First-principles data

Task: estimate the MACE-MPA-0 (a learned potential that was trained on PBE), at its own relaxed structure and not DFT's result for scandium trichloride in R-3, no. 148.
Answer: E_f -2.1 eV atom⁻¹
Experimentally, it has a formation enthalpy of -944.8 kJ/mol (298.15 K).

Task: estimate the revPBE+D3 result for cubic vacancy-ordered double perovskite rubidium hexaiodotellurate(IV).
Answer: E_f -0.8 eV atom⁻¹

Q: What does r2SCANh give for kyawthuite (bismuth antimonate) in C2/c, no. 15?
A: The E_f is -1.5 eV atom⁻¹.

Q: What does r2SCAN+D4 give for Ba2CuTeO6 in C2/m, no. 12?
A: The E_f is -2.0 eV atom⁻¹.

Q: What does HSE06 hybrid DFT give for Tl4PbTe3 in I4/mcm?
A: The E_f is -0.4 eV atom⁻¹.

Q: What does BEEF-vdW give for ZrCl3 in P63/mcm?
A: The E_f is -1.9 eV atom⁻¹.
Experiment gives ZrCl3 (phase not stated) a formation enthalpy of -179 kcal/mol (single crystal, 298.15 K).

Task: estimate the PBE+D3 result for Ni3Sn4 in C2/m.
Answer: E_f -0.3 eV atom⁻¹
Measurements on it find a formation enthalpy of -168 kJ/mol.

Q: What does optB88-vdW give for HgSb4S8 in C2/c?
A: The E_f is -0.3 eV atom⁻¹.

Q: What does DFT-LDA give for delafossite silver indium oxide?
A: The E_f is -1.2 eV atom⁻¹.

Task: estimate the DFT (PBEsol) result for B2 RhAl in Pm-3m.
Answer: E_f -1.1 eV atom⁻¹
As measured, it has a formation enthalpy of -212.7 kJ/mol (powder, direct synthesis calorimetry).

Q: What does r2SCANh give for Ni2MnIn in Fm-3m, no. 225?
A: The E_f is -0.3 eV atom⁻¹.
Experimentally, it has a formation enthalpy of -0.2539 eV/atom (298 K, direct reaction calorimetry).

Task: estimate the HSE06+D3 result for CsCu2I3 in Cmcm, no. 63.
Answer: E_f -0.8 eV atom⁻¹